BaAlSiH [P3m1, #156], (11-20) facet, slab thickness = 8.6 Å by DFT (PBEsol) => electron affinity χ 3.25 eV
ordered In0.5Ga0.5Se0.5Te0.5 [P3m1, #156], Sb on the Te site (next to 3 Ga), 1 out of 8 by MACE-MPA-0+D3(BJ) (machine-learned potential) => ΔE_sub 0.97 eV
HfTa2C3 [P-3m1, #164], neutral Ta on the Hf site, supercell size: 24 atoms by r2SCAN meta-GGA => mean outward relaxation of the nearest neighbours around the defect -0.029 Å, maximum atomic displacement in the host lattice 0.030 Å
Ge2SiC3 [Cm, #8], (010) facet, slab thickness = 6.4 Å by SCAN => IP 4.88 eV
wurtzite ZnTe, (11-20) facet, slab thickness = 4.3 Å by PET-MAD-S 1.6 (machine-learned potential) => surface formation energy 0.28 J/m²; vs measured: ZnTe (F-43m): surface energy 0.56 J/m² ((110) face, fracture energy, fracture experiments)
ordered In0.5Ga0.5Sb0.5As0.5 [R3m, #160], Sn on the In site, 1 out of 7 by SCAN (remark: doubtful: it includes the strain energy of another functional's geometry) => ΔE_sub 0.64 eV
PtTe, (10-10)-oriented film, film thickness ~7 Å by DFT (PBEsol) => unit-cell edge length a 4.221 Å, unit-cell edge length b 5.547 Å, mean NN distance 2.741 Å, vertical height h between the lowest and highest atoms 5.804 Å
MnP-type RhGe, (001) facet, slab thickness = 9.7 Å by vdW-DF-cx => density of states within about 0.2 eV of the Fermi energy 0.540 states/eV per atom
GaAl2N3 [Cm] by PET-MAD-S 1.6 (machine-learned potential) => enthalpy of formation -1.32 eV atom⁻¹
LiAlH4 [P-43m, #215] by AM05 (remark: doubtful: it includes the strain energy of another functional's geometry) => enthalpy of formation -0.06 eV atom⁻¹; vs measured: LiAlH4 (P21/c): formation enthalpy -118.9 kJ/mol
Sn2SiGe7 [Cm] by r2SCAN meta-GGA => ρ_calc 5.186 g/cc, mean NN distance 2.476 Å, unit-cell edge length a 13.67 Å, unit-cell edge length b 4.119 Å, unit-cell parameter c 10.10 Å, β (conventional cell) 119.4 deg
HfSiC2, (11-20)-oriented film, thickness ≈ 10 Å, indices referred to the ordered cell by r2SCAN meta-GGA => electron affinity χ 2.77 eV
GaAl5PAs5 [Pm, #6], neutral F interstitial, supercell size: 24 atoms by DFT (PBE) => maximum atomic displacement in the host lattice 0.325 Å
CoAgCu2 [P-6m2, #187] by DFT (PBEsol) => magnetic moment 0.43 μ_B/atom
ordered Sn0.5Ge0.5Te [Cm, #8], (010) facet, slab thickness = 4.3 Å by DFT (PBEsol) => mean NN distance 2.805 Å, distance between the top and bottom atomic planes of the slab 2.252 Å, shortest interatomic distance 2.757 Å
ordered HfS0.5SeTe0.5 [P3m1, #156] by rev-vdW-DF2 (remark: doubtful) => density of states within about 0.4 eV of the Fermi energy 0.169 states/eV per atom
ordered MoS0.75Te1.25 [Cm, #8], neutral Te-site vacancy (site 3 of 5), 24-atom cell, μi = μi(pure element) by rVV10 => formation enthalpy 2.62 eV
Cd6S3Se2Te [Cm, #8], neutral Te self-interstitial, 36-atom cell, μi = μi(pure element) by PBE+D3 (remark: doubtful: it includes the strain energy of another functional's geometry) => formation enthalpy 2.19 eV
ordered W0.5Mo0.5GeSi [C2/m, #12], (110) facet, slab thickness = 9.0 Å by r2SCAN meta-GGA => density of states within about 0.2 eV of the Fermi energy 0.454 states/eV per atom
ordered SrHf0.5Zr0.5O3 [P21/c, #14] by DFT (PBE) => enthalpy of formation -3.32 eV atom⁻¹
ScInAlN3 [P3m1, #156], (11-20) facet, slab thickness = 6.3 Å by PW91 => electron affinity χ 4.19 eV
MgTa2O6 [P42/mnm, #136], (001) facet, slab thickness = 9.2 Å by DFT (PBEsol) => IP 7.56 eV
ordered NaCl0.8Br0.2 [R-3m, #166] by optB88-vdW => calculated widest gap in the density of states around EF 4.289 eV, calculated occupied-unoccupied gap 4.289 eV
ordered CoGe0.5Si0.5 [P21, #4], (100) facet, slab thickness = 8.9 Å by optB88-vdW (remark: doubtful: it includes the strain energy of another functional's geometry) => surface formation energy 1.47 J/m²
MoCrB2 [I41md, #109], (110) facet, slab thickness = 5.4 Å by DFT (PBE) (remark: doubtful) => mean NN distance 1.990 Å, distance between the top and bottom atomic planes of the slab 4.324 Å, shortest interatomic distance 1.760 Å
ordered Ge1.5Si1.5N4 [C2, #5], O on the N site (site 2 of 4), 1 out of 16 by LAK (remark: doubtful: it includes the strain energy of another functional's geometry) => ΔE_sub -0.88 eV
ordered Si1.5Ge0.5C [Imm2, #44] by SevenNet-l3i5 (machine-learned potential) => frequency of the lowest Γ-point optical mode (negative values denote imaginary frequencies) 148.1 cm-1
vacancy-ordered double perovskite Cs2PbCl6 by DFT (PBE) => unit-cell edge length a 10.83 Å, ρ_calc 3.587 g/cc, mean NN distance 2.853 Å, shortest interatomic distance 2.574 Å; vs measured: a = 10.44 Å (K2PtCl6 type (J1_1))
ordered Sn0.5Si0.5C [I-42d, #122], (110) facet, slab thickness = 5.0 Å by rev-vdW-DF2 (remark: doubtful: it includes the strain energy of another functional's geometry) => surface formation energy 2.21 J/m²
Ge3N4, (0001) film, about 8 Å thick, with P for the outermost N by DFT (PBE) => electron affinity χ 4.75 eV
ordered GeS0.5Se0.5 [Pmc21, #26], two-dimensional crystal, 1L by rev-vdW-DF2 => electron affinity χ 3.43 eV
SnC [R3m], neutral Cu interstitial, 32-atom cell, C-rich by r2SCAN meta-GGA => formation enthalpy 2.61 eV